monoclinic MnScF5 (C2/c) | r²SCAN+U (remark: without LO-TO splitting) | highest phonon wavenumber at q = 0 (without LO–TO splitting) 593 cm⁻¹
monoclinic Sr5SnSe6 (C2/m) | r²SCAN+rVV10 (remark: without LO-TO splitting) | highest phonon wavenumber at q = 0 (without LO–TO splitting) 165 cm⁻¹
monoclinic EuAl3(BO3)4 (C2) | r2SCAN (remark: without LO-TO splitting) | highest phonon wavenumber at q = 0 (without LO–TO splitting) 1374 cm⁻¹
rhombohedral YCu3S3 (R-3) | r2SCAN (remark: without LO-TO splitting) | highest phonon wavenumber at q = 0 (without LO–TO splitting) 328 cm⁻¹
triclinic C8H16N2O8S2 (P-1) | r²SCAN+rVV10 (remark: without LO-TO splitting) | highest phonon wavenumber at q = 0 (without LO–TO splitting) 3390 cm⁻¹
Rh2O3(II)-type Fe2O3 | PBEsol+U (remark: without LO-TO splitting) | highest phonon wavenumber at q = 0 (without LO–TO splitting) 635 cm⁻¹; vs experiment: Fe2O3 (corundum-type alpha, R-3c): highest zone-centre phonon 614 cm⁻¹ (powder, Raman)
AgScMo2O8 (P-3m1) | r2SCAN (remark: has imaginary modes; without LO-TO splitting) | highest phonon wavenumber at q = 0 (without LO–TO splitting) 976 cm⁻¹
NiGa2GeO6 (C2/c) | r²SCAN+U (remark: without LO-TO splitting) | highest phonon wavenumber at q = 0 (without LO–TO splitting) 796 cm⁻¹
monoclinic Cu3Ga2(SeO3)6 (P21/c) | r2SCAN (remark: without LO-TO splitting) | highest phonon wavenumber at q = 0 (without LO–TO splitting) 844 cm⁻¹
CdV2O6 (C2/m) | r2SCAN (remark: without LO-TO splitting) | highest phonon wavenumber at q = 0 (without LO–TO splitting) 984 cm⁻¹
pyrochlore Dy2Ru2O7 | r2SCAN (remark: without LO-TO splitting) | highest phonon wavenumber at q = 0 (without LO–TO splitting) 699 cm⁻¹
orthorhombic SrEr2S4 (Pnma) | r2SCAN (remark: without LO-TO splitting) | highest phonon wavenumber at q = 0 (without LO–TO splitting) 350 cm⁻¹
hexagonal PrBr3 (P63/m) | r²SCAN+rVV10 (remark: without LO-TO splitting) | highest phonon wavenumber at q = 0 (without LO–TO splitting) 165 cm⁻¹
orthorhombic In2O3 (Pbca) | r2SCAN (remark: without LO-TO splitting) | highest phonon wavenumber at q = 0 (without LO–TO splitting) 617 cm⁻¹; vs experiment: In2O3 (Ia-3): highest zone-centre phonon 636 cm⁻¹ (at 10 K, by Raman spectroscopy, on a single crystal)
monoclinic MnTiVSe4 (Cm) | r2SCAN (remark: without LO-TO splitting) | highest phonon wavenumber at q = 0 (without LO–TO splitting) 313 cm⁻¹
CaGa2Al2 (I4/mmm) | r2SCAN (remark: without LO-TO splitting) | highest phonon wavenumber at q = 0 (without LO–TO splitting) 300 cm⁻¹
trigonal Th2N2S (P-3m1) | r2SCAN (remark: without LO-TO splitting) | highest phonon wavenumber at q = 0 (without LO–TO splitting) 503 cm⁻¹
tetragonal Cs3MnCl5 (I4/mcm) | r²SCAN+U+rVV10 (remark: without LO-TO splitting) | highest phonon wavenumber at q = 0 (without LO–TO splitting) 306 cm⁻¹
Mn2GaCr3S8 (R-3m) | r2SCAN (remark: without LO-TO splitting) | highest phonon wavenumber at q = 0 (without LO–TO splitting) 372 cm⁻¹
tetragonal Rb2MnF5 (P4/mmm) | r²SCAN+U (remark: without LO-TO splitting) | highest phonon wavenumber at q = 0 (without LO–TO splitting) 563 cm⁻¹
rock-salt LaAs (Fm-3m) | r²SCAN+rVV10 (remark: without LO-TO splitting) | highest phonon wavenumber at q = 0 (without LO–TO splitting) 125 cm⁻¹
hexagonal Mg6CrN5 (P63/mcm) | r2SCAN (remark: has imaginary modes; without LO-TO splitting) | highest phonon wavenumber at q = 0 (without LO–TO splitting) 905 cm⁻¹
triclinic AgCu2GeF8 (P-1) | r2SCAN (remark: without LO-TO splitting) | highest phonon wavenumber at q = 0 (without LO–TO splitting) 620 cm⁻¹
AlSiTe3 (P-31m) | r²SCAN+rVV10 (remark: without LO-TO splitting) | highest phonon wavenumber at q = 0 (without LO–TO splitting) 508 cm⁻¹